DFT results

PBEsol predicts that tetragonal ZnAl2O4 (zinc aluminate) (I4_1/amd, no. 141) has a calculated largest Eg near the Fermi energy of 3.965 eV and a calculated HOMO-LUMO gap of 3.965 eV.

Measurements on unstrained InPS4 (I-4) find a band gap of 3.44 eV. LDA gives monoclinic InPS4 (C2, no. 5) (biaxially strained by +0.75% in the (100) plane) a calculated largest Eg near the Fermi energy of 2.146 eV and a calculated HOMO-LUMO gap of 2.146 eV.